Simulation summary

Measurements on unstrained BaFeO3 (cubic perovskite, Pm-3m) find a saturation moment per atom of 0.7 μB (powder, in a saturating field, magnetisation). r2SCAN meta-GGA gives cubic BaFeO3 (space group Pm-3m) (-2.4% uniaxial strain along [111]) a magnetic moment of 0.80 μ_B/atom.

mTASK gives SrFeCr2O8 (space group P-3m1, trigonal) a magnetic moment of 0.33 μ_B/atom.

HSE12s gives Pu3Cd (space group P4mm, tetragonal) a magnetic moment of 0.00 μ_B/atom.

DFT (PBEsol) gives Fe5RhPt2 (space group I4/mmm, tetragonal) (under biaxial strain of +1% in the (001) plane) a magnetic moment of 1.80 μ_B/atom.

r2SCAN meta-GGA gives Cr3Fe (space group Cmcm) (-2.4% biaxial strain in the (001) plane) (remark: doubtful) a magnetic moment of 0.55 μ_B/atom.

r2SCAN meta-GGA gives Mn4VFeTi2N2 (space group I4/mmm, tetragonal) (remark: doubtful) a magnetic moment of 1.21 μ_B/atom.

r2SCAN meta-GGA predicts that Cr2Se3 (space group P-31c) (+3% biaxial strain in the (0001) plane, other dimensions held) has a magnetic moment of 1.20 μ_B/atom.

r2SCAN meta-GGA predicts that FeAg2CuO4 (space group P2/m, monoclinic) (+2.25% [010]/[001] shear strain) has a magnetic moment of 0.36 μ_B/atom.